Calculated properties

Task: estimate the PBEsol result for Al$_{2}$Ga$_{2}$SbAs$_{3}$ (space group P3m1, trigonal).
Answer: mean atomic volume 24.3 Å3/atom

Q: What does BEEF-vdW give for Au$_{2}$AsBi (space group I-42d, tetragonal) (remark: doubtful: it includes the strain energy of another functional's geometry)?
A: The heat of formation is 0.18 eV/atom.

Measurements on unstrained AgAlTe2 (I-42d) find a band gap of 2.3 eV.
Q: What does HSEsol give for chalcopyrite silver aluminium telluride (biaxially strained by -3% in the (100) plane)?
A: The theoretical band gap is 2.04 eV.

Task: estimate the PBEsol result for VMo2NbO8 (space group P2/m).
Answer: D(E) averaged from about 0.4 eV below to about 0.4 eV above E$_{F}$ 0.560 states/eV per atom

Q: What does SevenNet-0 (machine-learned potential) give for HgBe$_{3}$Te$_{4}$ (space group P-43m, cubic)?
A: The heat of formation is -0.31 eV/atom.

Q: What does PBEsol give for KLaSeTe (space group R3m, rhombohedral)?
A: The VRH shear modulus G is 17.76 GPa, the isotropic Young's modulus in the Voigt–Reuss–Hill (VRH) scheme is 44.58 GPa, the elastic stiffness c11 is 60.67 GPa, the elastic stiffness c12 is 18.35 GPa and the elastic stiffness c13 is 19.07 GPa.

Q: What does HSE06 give for SiAl$_{2}$C (space group R-3m, rhombohedral)?
A: The D(E) averaged from about 0.2 eV below to about 0.2 eV above E$_{F}$ is 0.175 states/eV per atom and the mean Fermi speed is 10.85 10⁵ m/s.

Task: estimate the r2SCAN+SOC result for HfWTe$_{4}$ (space group Cm, monoclinic) (remark: doubtful: it includes the strain energy of another functional's geometry).
Answer: heat of formation -0.35 eV/atom

Q: What does PET-OMAD-S (machine-learned potential) give for Cd$_{7}$STe$_{6}$ (space group R3m, rhombohedral) (biaxially strained by +1% in the (0001) plane)?
A: The elastic strain energy is 1.357 meV per atom and the avg. in-plane stress (+ = tension) is 0.671 GPa.

Task: estimate the MACE-MPA-0 (machine-learned potential) result for Hf2TiNi4Ge4 (space group Immm) (+0.8% uniaxial strain along [010]).
Answer: mean atomic volume 14.7 Å3/atom

Q: What does HSE06 give for V3Ru2Fe2 (space group C2/m) (spins parallel)?
A: The max. atomic spin moment m$_{s}$ is 2.918 Bohr magnetons.

Q: What does MACE-MPA-0 (machine-learned potential) give for NiCoRu$_{2}$Sr$_{4}$Si$_{4}$ (space group Aem2, orthorhombic)?
A: The compression modulus is 33 GPa.

Task: estimate the rev-vdW-DF2 result for WS$_{3}$ (tungsten trisulphide) (space group Pbcn, orthorhombic) (pressure: 0.5 GPa).
Answer: hole effective mass (harmonic mean over directions) 1.273 m_0

Experimentally, unstrained CsPbBr3 (Pnma) has a hole mass of 0.24 m_e (single crystal, angle-resolved photoelectron spectroscopy).
Task: estimate the SCAN result for alpha-cesium lead tribromide (-0.5% [110] uniaxial strain).
Answer: hole effective mass (harmonic mean over directions) 0.164 m_0, elastic strain energy 0.055 meV per atom and σ (uniaxial, tension positive) -0.074 GPa

Task: estimate the HSEsol result for BiY$_{4}$S$_{3}$ (space group I4/mmm, tetragonal).
Answer: compression modulus 89 GPa

Task: estimate the r2SCAN result for ZrSrPI (space group R3m, rhombohedral).
Answer: heat of formation -1.25 eV/atom